RuNiAl2 (P4/mmm), (110) surface, 8.5 Å film
functional: LDA
work function Φ: 5.1 eV

(101̄0) HfN surface (P6₃/mmc, #194), film 5.4 angstroms in thickness
functional: RPBE
work function Φ: 3.7 eV
observed: HfN (Fm-3m): work function = 3.7 eV

MgCdZn2O4 (Amm2), (010) surface, 8.0 Å film
functional: revPBE
work function Φ: 4.8 eV

(100) Fe₂Co surface (Fmmm, #69), film 4.3 angstroms in thickness
functional: PBE
work function Φ: 3.8 eV

(110) LiCrRu₂ surface (Fm3̄m, #225), film 10.3 angstroms in thickness
functional: PBE
remark: doubtful
work function Φ: 3.8 eV

Hf₂ZrSnSe₈, 2D form
functional: PBE
work function Φ: 5.8 eV

Na4IrO4 (I4/m), (001) surface, 7.0 Å film
functional: PBEsol
work function Φ: 3.3 eV

C49 TiSi2 (Cmcm), (001) surface, 7.1 Å film
functional: PBE
work function Φ: 4.2 eV
observed: TiSi2 (Fddd): work function = 3.95 eV

(100) PtNiGe₂ surface (Pmn2₁, #31), film 7.2 angstroms in thickness
functional: optB86b-vdW
work function Φ: 4.8 eV

(101̄0) MgPdO₂ surface (R3̄m, #166), film 5.3 angstroms in thickness
functional: LDA
work function Φ: 5.4 eV

(110) NiCuAl₂ surface (P4/mmm, #123), film 8.3 angstroms in thickness
functional: PBE
work function Φ: 4.7 eV

2H-TaS₂ (P6₃/mmc, #194), 2D form, 3 ML
functional: LDA
work function Φ: 6.2 eV
observed: TaS2 (P63/mmc): work function = 5.6 eV

ZrTiSi2, (100) film, about 8 Å thick (on the ordered crystal's own axes), with Nb for the outermost Ti
functional: WC
work function Φ: 3.9 eV

(112̄0) NbSiC₂ surface (P6₃mc, #186), film 4.8 angstroms in thickness
functional: PBEsol
work function Φ: 4.1 eV

InGa₂Sb₃Te₉, 2D form
functional: PBEsol
remark: doubtful
work function Φ: 5.0 eV

(100) eta2-AlCu surface, film 15.9 angstroms in thickness
functional: revPBE
work function Φ: 3.8 eV

As₄P₃I₃ (Cm, #8), 2D form, 4 ML
functional: PBE+D3(BJ)
remark: doubtful: the k-mesh, or the interpolation on it, may be too coarse
work function Φ: 5.2 eV

(110) CsCl-type TiFe surface, film 16.5 angstroms in thickness
functional: r2SCAN
work function Φ: 4.5 eV

(010) RhPtO₄ surface (Cmmm, #65), film 6.4 angstroms in thickness
functional: WC
work function Φ: 6.7 eV

(010) IrNiSi₂ surface (Pmc2₁, #26), film 11.9 angstroms in thickness
functional: PBE
work function Φ: 4.7 eV

(110) fcc Co surface, film 8.6 angstroms in thickness
functional: PBEsol
work function Φ: 4.5 eV
observed: Co (fcc, Fm-3m): work function = 5 eV

(001) β-MnB surface, film 6.1 angstroms in thickness
functional: r2SCAN
remark: doubtful
work function Φ: 4.6 eV

(010) HfZrTiN₃ surface (Imm2, #44), film 4.5 angstroms in thickness
functional: PBE
work function Φ: 2.6 eV

Ta2AsP (Imm2), (010) surface, 8.4 Å film
functional: optB88-vdW
work function Φ: 4.9 eV

HfTiSi2 (P21/m), (010) surface, 7.4 Å film
functional: optB86b-vdW
work function Φ: 4.0 eV

YCI (C2/m), sheet, 2 layers
functional: r²SCAN+rVV10
work function Φ: 4.4 eV

NbSiAs, (100)-cut slab, roughly 10 Å in thickness, outermost As sites occupied by Ge
functional: WC
work function Φ: 4.3 eV

(100) MnP-type NiGe surface, film 5.4 angstroms in thickness
functional: PBE
work function Φ: 4.4 eV

(101̄1) GeSb₂Te₄ surface (R3̄m, #166), film 7.3 angstroms in thickness
functional: PBEsol
work function Φ: 4.9 eV

(010) Nb₂Cr₂CN surface (P2₁/m, #11), film 9.1 angstroms in thickness
functional: PBEsol
work function Φ: 4.0 eV

(100) TiPtSi₂ surface (Pmn2₁, #31), film 6.1 angstroms in thickness
functional: PBE
work function Φ: 4.6 eV

(112̄0) NiFe surface (P6̄m2, #187), film 4.9 angstroms in thickness
functional: optB88-vdW
work function Φ: 4.0 eV